First-principles data

YGaN2 [R-3m] / GGA-PBEsol / volume 12 A^3/atom
Rb6H4ClF [C2/m] / r²SCAN / volume 28 A^3/atom
tetragonal SrTiO₃ [I4/m] / PET-OMAD-S (machine-learned potential) / volume 14 A^3/atom [experiment: SrTiO3 (Pm-3m): volume = 11.91 Å³/atom (diffraction)]
monoclinic Mg₂SnCdSe₄ [C2/m] / r²SCAN / bulk elastic modulus 63 GPa
Pb6S2SeTe3 [Pmmm] / r2SCAN+rVV10 / volume 31 A^3/atom
tetragonal Cd₂SnGeAs₄ [I4̄2m] / HSE (remark: doubtful: it includes the strain energy of another functional's geometry) / E_f -0.1 eV per atom
Ca4RhIn3 [Pmm2] / GGA-PBEsol (remark: doubtful: it relaxed to a cell whose proportions differ from the given one's by over 8%) / volume 27 A^3/atom
tetragonal Y₄RuNi₃ [I4/mmm], +1.5% biaxial strain in the (001) plane, other dimensions held / GGA-PBEsol / average DOS within approximately ±0.4 eV of the Fermi level 0.629 states/eV per atom / energy difference ΔE with respect to the unstrained lattice 5.809 meV/atom / mean in-plane stress σ∥ (positive = tensile) 3.276 GPa
rhombohedral W₂PtAl₃ [R3̄m] / PBEsol+SOC / volume 14 A^3/atom
orthorhombic CoCu [Amm2] / PET-OMat-S (machine-learned potential) / volume 11 A^3/atom
tetragonal Co₂FeSi [P4₂/mmc] / LDA / calculated band gap Eg 0.0 eV
trigonal PbMn₂F₆ [P3̄1m], spins ferromagnetic / SCAN+rVV10 / E_f -2.7 eV per atom
Zn2V2Se3S3 [Pm] / GGA-PBEsol (remark: doubtful: it relaxed to a cell whose proportions differ from the given one's by over 8%) / average DOS within approximately ±0.2 eV of the Fermi level 0.452 states/eV per atom / near-EF spin polarization -11.94 % / maximum site-projected spin moment 0.783 μ_B
tetragonal CuC₄N₆ [P4₂/mnm] / GGA-PBEsol / calculated band gap Eg 0.9 eV
tetragonal Ta₈Ru₃In [P4/mmm] / MACE-MPA-0 (machine-learned potential) / frequency of the lowest Γ-point optical mode (negative values denote imaginary frequencies) 36.92 1/cm
α-MoB₂ [P6/mmm] / LDA / volume 8 A^3/atom [experiment: volume = 8.27 Å³/atom (diffraction)]
triclinic InPS₃Se [P1] / rSCAN / hole effective mass (harmonic mean over directions) 0.831 m₀
orthorhombic MgTiAg₄ [Cmmm] / GGA-PBEsol / average DOS within approximately ±0.2 eV of the Fermi level 0.480 states/eV per atom
monoclinic Ni₂AgCu₅ [C2/m], -2% biaxial strain in the (010) plane / GGA-PBEsol (remark: doubtful) / energy difference ΔE with respect to the unstrained lattice 8.033 meV/atom
tetragonal BSb [P4₂/mnm], +3.6% shear strain between [110] and [001] / r²SCAN / calculated lowest direct band-gap energy E_dir 0.835 eV
orthorhombic In₅PAs₄ [Imm2] / GFN1-xTB (tight binding) / volume 28 A^3/atom
tetragonal TiMoRu₂ [P4/mmm], -1.6% biaxial strain in the (100) plane / r²SCAN / calculated band gap Eg 0.0 eV
tetragonal Li₄Ag₃ [I4/mmm] / OFR2 / average DOS within approximately ±0.2 eV of the Fermi level 0.308 states/eV per atom
cubic MgAu₂Ga [Fm3̄m], +1.6% biaxial strain in the (001) plane / LDA / average DOS within approximately ±0.2 eV of the Fermi level 0.300 states/eV per atom / Fermi velocity averaged over the Fermi surface 10.20 10⁵ m/s